DFT results

anatase (titania), biaxially strained by +1% in the (001) plane by PBEsol (remark: without LO-TO splitting) => highest optical phonon frequency at Γ 595 cm⁻¹; vs experiment: unstrained TiO2 (anatase, I41/amd): highest zone-centre phonon = 639 cm⁻¹ (powder, Raman)
Na3Cd (Fm-3m) by PET-OMat-S (machine-learned potential) => E_f -0.06 eV atom⁻¹
GaAl₃O₆ (No. 146), shear strain of +3.6% between the [112̄0] and [0001] directions by MACE-MPA-0 (machine-learned potential) => strain energy 4.252 meV per atom, tangential stress 4.183 GPa
Sn₃ZrSe₆Te₂ (No. 6) by LDA => density of states N(E) averaged over approximately E_F ± 0.4 eV 0.331 states/eV per atom
tantalum diselenide (TaSe₂), 2D sheet, in-plane uniaxial ε = -1%, ⊥ shortest lattice translation by PBEsol => mean distance to the closest neighbouring atom 2.578 angstrom, thickness excluding van der Waals radii 3.346 angstrom, shortest center-to-vertex distance in the Se coordination polyhedron 2.578 angstrom, longest center-to-vertex distance in the Se coordination polyhedron 2.588 angstrom, in-plane lateral strain 0.393 %
ε-tantalum mononitride (No. 189), biaxially strained by +1.5% in the (101̄0) plane by PET-OMat-S (machine-learned potential) => volume 11.8 Å³ per atom; vs experiment: unstrained TaN (P-62m): volume = 11.34 Å³/atom (diffraction)
W3Ru8Al (R3m) by PBEsol => ρ_calc 13.13 g/cm3, mean distance to the closest neighbouring atom 2.612 angstrom, a 4.983 angstrom, lattice constant c 24.47 angstrom, ⟨d_NN⟩ (W site, 16-fold coordination) 2.952 angstrom
IrAsS (No. 31) by HSE06@PBE => calculated E_g (direct) 2.260 eV
Ti₂RuAl₃ (No. 119), biaxially strained by +1.2% in the (001) plane by PBEsol => a 4.073 angstrom, lattice constant c 22.37 angstrom, ρ_calc 4.973 g/cm3, mean distance to the closest neighbouring atom 2.663 angstrom, shortest center-to-vertex distance in the Al coordination polyhedron 2.569 angstrom, longest center-to-vertex distance in the Al coordination polyhedron 2.921 angstrom
GeTiCSn (No. 160) by rev-vdW-DF2 => ρ_calc 5.425 g/cm3, mean distance to the closest neighbouring atom 2.242 angstrom, a 3.222 angstrom, lattice constant c 25.65 angstrom, ⟨d_NN⟩ (Ti site, 3-fold coordination) 1.985 angstrom
TiPt₂Se₆ (No. 164), uniaxial strain ∥ [11̄00]: -1.2% by PBE+D3(BJ) => a 3.658 angstrom, lattice constant c 15.73 angstrom, ρ_calc 8.242 g/cm3, mean distance to the closest neighbouring atom 2.525 angstrom, shortest center-to-vertex distance in the Ti coordination polyhedron 2.577 angstrom, longest center-to-vertex distance in the Ti coordination polyhedron 2.589 angstrom
Ni3Au4 (Cm), no spin by PBEsol => density of states N(E) averaged over approximately E_F ± 0.4 eV 1.352 states/eV per atom, energy with respect to the ferromagnetically initialized state 7.90 meV per Ni atom
ScAgO₃ (No. 221) by LDA (remark: doubtful: it includes the strain energy of another functional's geometry) => E_f -1.07 eV atom⁻¹
MoAs (I41md) by revPBE => volume 16.6 Å³ per atom
HfRhGe (No. 189), -3% (0001) biaxial strain, out-of-plane dimension fixed by r2SCAN => mean distance to the closest neighbouring atom 2.546 angstrom, shortest center-to-vertex distance in the Rh coordination polyhedron 2.446 angstrom, longest center-to-vertex distance in the Rh coordination polyhedron 3.074 angstrom
CaTe3 (P4/mmm) by PBEsol => Fermi-surface average of v_F 15.38 10⁵ m/s
Hg₃CdS₂Te₂ (No. 123), same cell size and shape as Pb₃CdS₂Te₂ by PBE => calculated band gap 0.00 eV
Co₂CCl₂ (No. 164) by rVV10 => lowest optical-branch frequency at the BZ center (negative for an imaginary mode) -109.9 cm⁻¹
SnGeSi₂O₈ (No. 1), uniaxial strain ∥ [001]: -0.75% by PET-OMAD-S (machine-learned potential) => volume 17.7 Å³ per atom
TaSb2VO10 (Amm2) by PBEsol => reciprocal of the direction-averaged inverse hole effective mass 2.027 m0
Sr₃BPO₃ (No. 194) by PBEsol => arithmetic mean of the Voigt and Reuss shear moduli 40.18 GPa, aggregate Young's modulus Y (VRH) 98.55 GPa, stiffness matrix element C11 143.5 GPa, stiffness matrix element C12 38.52 GPa, stiffness matrix element C13 29.47 GPa
MgZnSe2 (Cm) by PBEsol => E_f -0.93 eV atom⁻¹
Zr₂HfSe₆ (No. 139), P = 6 GPa by PET-OMAD-S (machine-learned potential) => volume 21.5 Å³ per atom
IrNiGe (Amm2) by MACE-MPA-0 (machine-learned potential) => arithmetic mean of the Voigt and Reuss shear moduli 49.92 GPa, aggregate Young's modulus Y (VRH) 138.8 GPa, polycrystalline Poisson's ratio ν (Hill average) 0.390, v_L (polycrystal) 4.584 km/s, aggregate shear-wave velocity V_S 1.946 km/s, Debye temperature from elastic wave velocities 274.5 K
Ni₂GeSi (No. 26), biaxially strained by -0.5% in the (100) plane by PBE => longest center-to-vertex distance in the Si coordination polyhedron 2.787 angstrom, perpendicular strain ε_⊥ along the (100) normal 0.638 %
K2NiF4-type Eu₂TiO₄ by LDA (remark: doubtful) => density of states N(E) averaged over approximately E_F ± 0.2 eV 0.689 states/eV per atom, spin polarisation near the Fermi level 76.90 %
ZrPtSi (No. 93) by PBEsol => density of states N(E) averaged over approximately E_F ± 0.4 eV 0.692 states/eV per atom, energy relative to the F4̄3m ordering 513.4 meV per atom
BaSrHf₂O₆ (No. 25), P = 3 GPa by r2SCAN => calculated E_g (direct) 4.540 eV
TaNb₂ (No. 69), biaxially strained by -0.8% in the (001) plane by PBE => volume 18.1 Å³ per atom
NaBi₂ (No. 227) by PET-OMAD-S (machine-learned potential) => volume 33.1 Å³ per atom
brownmillerite Sr₂In₂O₅ by PBE => a 15.97 angstrom, b 6.146 angstrom, lattice constant c 5.921 angstrom, ρ_calc 5.541 g/cm3, mean distance to the closest neighbouring atom 2.189 angstrom; vs experiment: a = 15.84, b = 6.049, c = 5.81 Å (diffraction, on the paper's own axes)
Sn₅Ge₃ (No. 215), biaxially strained by -1.2% in the (001) plane by GFN1-xTB (tight binding) => strain energy 1.827 meV per atom, ⟨σ_∥⟩ (tension positive) -0.815 GPa